First-principles data

YAg₂ in #139 was studied in r2SCAN+D4, where its volume per atom equals 21.0 Å³ per atom. Within DFT-PBEsol, geversite (platinum diantimonide) is found to have a volume per atom of 22.5 Å³ per atom. When it is measured, the volume is 22.28 Å³/atom (diffraction). Within r2SCAN with independent particles and HSE06's gap, rock-salt silver chloride in #225 (at the r2SCAN geometry) is found to have a high-frequency dielectric constant ε∞ of 4.28. Experiment gives it an electronic permittivity of 4. Within DFT-r2SCAN, B2 TiNi in Pm-3m is found to have an elastic tensor component C33 of 204 GPa, an elastic tensor component C44 of 47.2 GPa and an elastic tensor component C66 of 47.2 GPa. In experiments on it, the C44 is 40 GPa (B2). Rb3Ta2AsS11 in Cc was studied in AM05, where its computed electronic band gap equals 1.85 eV. When it is measured, the optical gap is 2.21 eV (powder, electronic absorption spectroscopy). Y5Si3 in P63/mcm was studied in DFT-PBE, where its volume per atom equals 24.7 Å³ per atom. Within r2SCAN0, CdCl2 in R-3m is found to have a unit-cell parameter a of 3.857 Å and a c of 18.327 Å. In the lab, CdCl2 (R-3m) shows a = 3.846, c = 17.479 Å. Within DFT-HSE06, potassium chloride is found to have a Debye temperature of 234 K. Experimentally, it has a Debye temperature of 230 K (low-temperature value). Within r2SCAN+D3, BaV₆O₁₁ in #194 is found to have a K0 of 208 GPa. orthorhombic calcium stannate was studied in DFT-PBE, where its unit-cell parameter a equals 5.750 Å, its length of lattice vector b equals 7.991 Å and its c equals 5.574 Å. Measurements on CaSnO3 (Pnma) find a = 3.93 Å (perovskite, cubic perovskite cell, on the paper's own axes). trigonal magnesium antimonide was studied in BEEF-vdW, where its computed direct gap Eg^dir equals 1.05 eV. Within mBJ, aluminum arsenide (at the r2SCAN geometry) is found to have a computed direct gap Eg^dir of 2.96 eV. As measured, AlAs (F-43m) has a smallest direct gap of 3.02 eV (zincblende, 300 K). Within revPBE, rhombohedral CsGeBr3 in R3m (remark: it relaxed far from the starting structure) is found to have a unit-cell parameter a of 8.206 Å and a c of 12.489 Å. In experiments on it, a = 7.899, c = 9.998 Å (powder X-ray diffraction). K₃B₆O₁₀Br in #160 was studied in optB88-vdW, where its unit-cell parameter a equals 10.157 Å and its c equals 8.803 Å. Experiment gives K3B6O10Br (R3m) a = 10.125, c = 8.869 Å (296 K, diffraction). L12 FePt3 in Pm-3m was studied in DFT-r2SCAN, where its volume per atom equals 14.7 Å³ per atom. Measurements on FePt3 (Pm-3m) find a volume of 14.42 Å³/atom (diffraction). CsCl-type TlI in Pm-3m was studied in r2SCAN0, where its computed electronic band gap equals 3.24 eV. Experimentally, TlI (Cmcm) has a band gap of 2.8 eV.